Computed values

Calculations on Mg substituting for Sc in zinc-blende ScN (12.5% Mg) with GGA-PBE yield a computed maximum bandgap in the neighbourhood of the Fermi energy of 2.695 eV and a computed HOMO-LUMO gap of 0.000 eV. Experimentally, undoped ScN (rock salt, Fm-3m) has a band gap of 1.2 eV (ARPES).
With LDA, we obtain for SnSSe (P21/m) a computed maximum bandgap in the neighbourhood of the Fermi energy of 0.611 eV and a computed HOMO-LUMO gap of 0.611 eV. Experimentally, SnSSe (alloy, P-3m1) has a band gap of 1.59 eV (nanostructure, diffuse reflectance).
Calculations on neutral interstitial Li in open-framework Si (Si24) (36-atom cell) with SCAN yield a computed maximum bandgap in the neighbourhood of the Fermi energy of 0.696 eV and a computed HOMO-LUMO gap of 0.000 eV. In experiments on undoped Si (Cmcm), the band gap is 1.29 eV (powder, optical absorption edge).
With PBEsol+U, we obtain for a neutral vacancy on the Ti sublattice in La1 Na1 O12 Sr2 Ti4 (P4̄2m, #111) (40-atom cell) a computed maximum bandgap in the neighbourhood of the Fermi energy of 2.327 eV and a computed HOMO-LUMO gap of 0.000 eV.
Calculations on ordered ZrS₀.₅Se₁.₅ (Cm, #8) with r²SCAN+D3(BJ) yield a computed maximum bandgap in the neighbourhood of the Fermi energy of 0.724 eV and a computed HOMO-LUMO gap of 0.724 eV.
With r²SCANh, we obtain for Cu substituting for Zn in ordered Mg₀.₅Zn₀.₅O (P4̄m2, #115) (1 in 8) a computed maximum bandgap in the neighbourhood of the Fermi energy of 1.653 eV, a computed HOMO-LUMO gap of 0.000 eV, a total magnetization of the cell of 1 μ_B and a largest local spin magnetic moment μ_spin of 0.648 μ_B. Experiment gives Mg0.5Zn0.5O (alloy) a band gap of 4.5 eV (film, metastable solid solution).
With GGA-PBEsol, we obtain for Cd substituting for Ga (3-fold site) in C1 Ga2 S1 (Cm, #8) (under +3.6% of biaxial strain in the (10-10) plane (on the ordered crystal's own axes), 1 in 16) (remark: doubtful: the moment doesn't fit the electron count, so bands are partly filled on this k-mesh) a computed maximum bandgap in the neighbourhood of the Fermi energy of 0.494 eV and a computed HOMO-LUMO gap of 0.000 eV.
With r²SCAN, we obtain for ordered Sn₀.₅Si₀.₅O₂ (C222₁, #20) a computed maximum bandgap in the neighbourhood of the Fermi energy of 3.491 eV and a computed HOMO-LUMO gap of 3.491 eV.